compound	space group	case	method	volume [Å³ per atom]	measured
cubic Sc$_{6}$AlGaN$_{2}$	Fm$\bar{3}$m	-	DFT (PBEsol)	16.5	-
rhombohedral MgTe	R$\bar{3}$m	-1% axial strain in the [11$\bar{2}$0] direction	vdW-DF	35.8	unstrained MgTe (P63mc): volume = 32.42 Å³/atom (diffraction)
Nb2CrMn	Fm-3m	-2% uniaxial strain along [001]	DFT (r2SCAN)	14.3	-
tetragonal InGaB$_{2}$N$_{4}$	I$\bar{4}$2m	biaxially strained by -0.8% in the (110) plane	PET-OMat-S (machine-learned potential)	9.3	-
orthorhombic CaLuRh$_{2}$	Cmmm	-	PET-OMAD-S (machine-learned potential)	18.7	-
tetragonal LaYNb$_{2}$O$_{8}$	I$\bar{4}$	-	DFT (PBEsol)	13.0	-
rhombohedral Pb$_{4}$GeS$_{4}$Se	R3m	-	r2SCAN+rVV10	25.4	-
orthorhombic Hf$_{2}$Ta$_{2}$CN$_{2}$	Imm2	-	HISS	12.6	-
tetragonal MgZr$_{2}$Rh	P4mm	at p = 3 GPa	hybrid DFT (HSE06)	19.0	-
rock-salt SnTe	-	-0.75% axial strain in the [001] direction	PET-MAD-S 1.6 (machine-learned potential)	32.4	unstrained SnTe (Fm-3m): volume = 31.11 Å³/atom (diffraction)
orthorhombic TiCoCuAl	Pmmm	-	DFT (PBEsol)	12.7	-
orthorhombic AgAuIn$_{2}$Bi$_{2}$	F222	-	optB88-vdW	25.7	-
BaCuGe3	I4mm	-	DFT (PBEsol)	20.5	-
rhombohedral LaPtNiZn	R3m	-	DFT (PBEsol)	19.0	-
L10 NiFe	-	+3% axial strain in the [100] direction	DFT (PBEsol)	11.0	unstrained NiFe (P4/mmm): volume = 11.49 Å³/atom (diffraction)
SrRuZnH6	R3m	-	DFT (PBEsol)	10.5	-